crystal  symmetry  case  theory  remark  calculated band gap [eV]  measured
In4S3Se3  C2  (100) facet, t_film = 4.9 Å  HSEsol  -  1.4  -
germania  C2/m  (001) facet, t_film = 6.0 Å  HISS  -  5.7  bulk GeO2 (amorphous): optical gap = 5.6 eV (absorption edge, fused glass)
TaPd2Zn  P4/mmm  (110) surface, 4.0 Å film  mBEEF  -  0.0  -
SnGeS3  P21/c  -  optB86b-vdW  -  1.4  band gap = 2.23 eV
TaAlCu4  F-43m  -  AM05  -  0.0  -
In3Ga2PSb4  Imm2  -  HSE06 hybrid DFT  doubtful  0.2  -
SrBiAsS6  P312  -  rVV10  doubtful: the gap is so narrow that the bands may be crossed or inverted  0.1  -
Ru4GeSi3  P4/mmm  (110) facet, t_film = 4.1 Å  HSE06 hybrid DFT  -  0.0  -
CdSn3Se4  R-3m  (10-10) facet, t_film = 4.8 Å  HISS  doubtful: the cells may differ in a second way, such as a distortion that only some of them made, so their differences needn't come from the stated change  0.8  -
Ta3W4Mo2  P-3m1  (10-10) surface, 7.8 Å film  r2SCAN meta-GGA  -  0.0  -
Ca2ScPd3  P4/mmm  (110) facet, t_film = 9.5 Å  HSE06 hybrid DFT  -  0.0  -
CeAgPb  P63mc  (10-10) facet, t_film = 4.2 Å  DFT-LDA  -  0.0  -
TlGaO2  Ima2  -  GW (G0W0@PBEsol)  -  3.4  -
scheelite-type CaMoO4  I41/a  -  HSE06@PBE  -  5.2  band gap = 4.5 eV (tetragonal scheelite, single crystal, optical absorption)
TiCu2  P63/mmc  (10-10) facet, t_film = 4.2 Å  HSE12  -  0.0  -
YbAl2Ge2  -  film, in (0001) orientation,, around 14 angstroms thick, outermost aluminum swapped out for cadmium  HSE06 hybrid DFT  -  0.0  -
Cs2BiF6  Fm-3m  -  HSEsol  -  0.0  -
Nb6NiCu  I4/mmm  (100) facet, t_film = 6.9 Å  HSE06 hybrid DFT  -  0.0  -
aluminum tantalate  P2/c  -  WC  -  3.6  -
In2TiF6  C2/m  -  HSEsol  -  2.2  -
Ba6O5F  C2/m  (010) facet, t_film = 5.8 Å  optB88-vdW  -  0.0  -
SnPtO4  C2/m  -  HSE06+D3  -  3.9  -
V10Mo  C2/m  (001) surface, 11.2 Å film  HSE06 hybrid DFT  -  0.0  -
Ag5Cu  Amm2  (010) facet, t_film = 8.4 Å  HSE06 hybrid DFT  -  0.0  -